1. double perovskite Ca$_{2}$InNbO$_{6}$: r2SCAN shear elastic modulus 83.0 GPa, modulus of elasticity 213 GPa, Poisson ratio (ν) 0.28, ρ 5.11 g/cm³, K 162 GPa, universal elastic anisotropy (A$_{U}$) 0.06
2. LaCrO3 (Pm-3m): r2SCAN+U shear elastic modulus 120 GPa, modulus of elasticity 301 GPa, Poisson ratio (ν) 0.25, ρ 6.82 g/cm³, K 202 GPa, universal elastic anisotropy (A$_{U}$) 0.22; vs experiment: LaCrO3 (Pnma): density 6.7 g/cm³, bulk modulus 188 GPa (high-pressure neutron powder diffraction at room temperature)
3. Hf$_{4}$NbRu$_{5}$ (P4/mmm): r2SCAN shear elastic modulus 96.1 GPa, modulus of elasticity 251 GPa, Poisson ratio (ν) 0.31, ρ 13.1 g/cm³, K 216 GPa, universal elastic anisotropy (A$_{U}$) 0.14
4. NaZr$_{2}$AsTe$_{2}$ (R$\bar{3}$m): r2SCAN+rVV10 shear elastic modulus 34.4 GPa, modulus of elasticity 86.6 GPa, Poisson ratio (ν) 0.26, ρ 5.95 g/cm³, K 59.1 GPa, universal elastic anisotropy (A$_{U}$) 0.06
5. PdV$_{2}$Se$_{4}$S$_{2}$ (C2/m): r2SCAN+rVV10 shear elastic modulus 22.7 GPa, modulus of elasticity 58.3 GPa, Poisson ratio (ν) 0.28, ρ 5.63 g/cm³, K 37.5 GPa, universal elastic anisotropy (A$_{U}$) 2.9
6. NiInGa$_{2}$ (Cmcm): r2SCAN shear elastic modulus 44.9 GPa, modulus of elasticity 117 GPa, Poisson ratio (ν) 0.30, ρ 7.99 g/cm³, K 97.8 GPa, universal elastic anisotropy (A$_{U}$) 0.87
7. NiOTe (P4/nmm): r2SCAN shear elastic modulus 32.9 GPa, modulus of elasticity 86.8 GPa, Poisson ratio (ν) 0.32, ρ 6.39 g/cm³, K 58.6 GPa, universal elastic anisotropy (A$_{U}$) 3.6
8. SrBePF (P4/nmm): r2SCAN shear elastic modulus 46.5 GPa, modulus of elasticity 115 GPa, Poisson ratio (ν) 0.24, ρ 3.73 g/cm³, K 73.4 GPa, universal elastic anisotropy (A$_{U}$) 0.14
9. Y$_{4}$SiPS$_{2}$ (P2/m): r2SCAN shear elastic modulus 58.2 GPa, modulus of elasticity 142 GPa, Poisson ratio (ν) 0.22, ρ 4.36 g/cm³, K 84.2 GPa, universal elastic anisotropy (A$_{U}$) 0.43
10. Fe5Ni2Pt (I4/mmm): r2SCAN shear elastic modulus 37.3 GPa, modulus of elasticity 105 GPa, Poisson ratio (ν) 0.41, ρ 10.1 g/cm³, K 191 GPa, universal elastic anisotropy (A$_{U}$) 19
11. Ba$_{3}$Pd$_{3}$Ga (C2/m): r2SCAN shear elastic modulus 12.8 GPa, modulus of elasticity 33.7 GPa, Poisson ratio (ν) 0.32, ρ 6.46 g/cm³, K 29.5 GPa, universal elastic anisotropy (A$_{U}$) 0.44
12. MgInBi$_{2}$ (P4/mmm): r2SCAN+rVV10 shear elastic modulus 6.8 GPa, modulus of elasticity 19.3 GPa, Poisson ratio (ν) 0.43, ρ 8.31 g/cm³, K 42.5 GPa, universal elastic anisotropy (A$_{U}$) 3.3
13. MnNi$_{5}$ (Cmmm): r2SCAN shear elastic modulus 100 GPa, modulus of elasticity 257 GPa, Poisson ratio (ν) 0.28, ρ 8.80 g/cm³, K 197 GPa, universal elastic anisotropy (A$_{U}$) 1.0
14. Ga3O3N (P-6): r2SCAN shear elastic modulus 45.8 GPa, modulus of elasticity 125 GPa, Poisson ratio (ν) 0.36, ρ 4.98 g/cm³, K 149 GPa, universal elastic anisotropy (A$_{U}$) 0.65
15. Ba$_{3}$Au$_{2}$Ga$_{4}$ (C2/m): r2SCAN shear elastic modulus 18.4 GPa, modulus of elasticity 48.6 GPa, Poisson ratio (ν) 0.32, ρ 6.98 g/cm³, K 44.9 GPa, universal elastic anisotropy (A$_{U}$) 0.17
16. TaNbGe (Pnma): r2SCAN shear elastic modulus 105 GPa, modulus of elasticity 269 GPa, Poisson ratio (ν) 0.27, ρ 11.3 g/cm³, K 198 GPa, universal elastic anisotropy (A$_{U}$) 0.51
17. La$_{2}$WMoC$_{3}$ (Cm): r2SCAN shear elastic modulus 76.9 GPa, modulus of elasticity 195 GPa, Poisson ratio (ν) 0.26, ρ 8.52 g/cm³, K 134 GPa, universal elastic anisotropy (A$_{U}$) 0.38
18. C$_{18}$H$_{18}$N$_{4}$NiO$_{6}$ (P$\bar{1}$): r2SCAN+rVV10 shear elastic modulus 8.7 GPa, modulus of elasticity 23.2 GPa, Poisson ratio (ν) 0.33, ρ 1.71 g/cm³, K 20.1 GPa, universal elastic anisotropy (A$_{U}$) 4.9
19. In2Se3 (C2/m): r2SCAN+rVV10 shear elastic modulus 26.4 GPa, modulus of elasticity 65.7 GPa, Poisson ratio (ν) 0.24, ρ 5.95 g/cm³, K 42.8 GPa, universal elastic anisotropy (A$_{U}$) 0.21; vs experiment: bulk modulus 41.7 GPa (beta' (monoclinic, layered), powder, synchrotron XRD in diamond anvil cell); In2Se3 (orthorhombic): density 5.67 g/cm³
20. Mg$_{5}$Ga$_{2}$ (Ibam): r2SCAN shear elastic modulus 28.0 GPa, modulus of elasticity 70.8 GPa, Poisson ratio (ν) 0.26, ρ 3.07 g/cm³, K 49.7 GPa, universal elastic anisotropy (A$_{U}$) 0.24
21. MgZn$_{2}$Ga (Cmcm): r2SCAN shear elastic modulus 39.8 GPa, modulus of elasticity 101 GPa, Poisson ratio (ν) 0.27, ρ 5.57 g/cm³, K 71.5 GPa, universal elastic anisotropy (A$_{U}$) 0.54
22. SbTe$_{2}$Se$_{6}$ (C2/m): r2SCAN+rVV10 shear elastic modulus 14.0 GPa, modulus of elasticity 36.6 GPa, Poisson ratio (ν) 0.31, ρ 5.74 g/cm³, K 28.4 GPa, universal elastic anisotropy (A$_{U}$) 2.6
23. Cu$_{2}$ZrSe$_{3}$ (P2$_{1}$/m): r2SCAN+rVV10 shear elastic modulus 17.9 GPa, modulus of elasticity 45.5 GPa, Poisson ratio (ν) 0.27, ρ 5.82 g/cm³, K 25.8 GPa, universal elastic anisotropy (A$_{U}$) 4.1
24. BaSr$_{2}$Au$_{2}$ (P2$_{1}$/m): r2SCAN shear elastic modulus 12.2 GPa, modulus of elasticity 32.1 GPa, Poisson ratio (ν) 0.31, ρ 6.48 g/cm³, K 27.7 GPa, universal elastic anisotropy (A$_{U}$) 0.76